DFT results

1. Nb2RhH2 (I4/mmm): PBE ΔE<sub>f</sub> -0.34 eV atom⁻¹
2. CsTaN2 (I-42d): HSE06 theoretical minimum direct band gap 3.32 eV [lab value: CsTaN2 (Fd-3m): band gap 2.2 eV (powder, diffuse reflectance)]
3. PbZrO3 (R3c): r2SCAN+rVV10 volume per atom 14.3 Å³/atom [lab value: PbZrO3 (Pbam): volume 14.25 Å³/atom (300 K, diffraction)]
4. Li<sub>4</sub>O<sub>6</sub>ScTa (No. 71): r²SCAN calculated density 4.79 g/cm³, energy above the lowest-energy combination of other phases 26 meV atom⁻¹, E<sub>coh</sub> 5.81 eV atom⁻¹